| formula | symmetry | experiment | functional | volume [Å³ per atom] |
|---|---|---|---|---|
| SnP2O7 | P63/m | SnP2O7 (Pa-3): volume = 14.04 Å³/atom (diffraction) | r2SCAN meta-GGA | 13.8 |
| tetragonal Th₂Ge₂As | I4/mmm | - | r2SCAN+rVV10 | 25.2 |
| NbIO6 | P21/c | - | r2SCAN+rVV10 | 12.3 |
| triclinic Zn₂GaSe₃Br | P1 | - | r2SCAN+rVV10 | 24.4 |
| triclinic PbTh₃Si₄O₁₆ | P1 | - | r2SCAN+rVV10 | 12.1 |
| monoclinic Sr₃Sn₄Se₇ | C2 | - | r2SCAN+rVV10 | 29.2 |
| rhombohedral TbZrNi₂Sb₂ | R3m | - | r2SCAN meta-GGA | 20.1 |
| orthorhombic LaYTe₃ | Pnma | - | r2SCAN+rVV10 | 32.0 |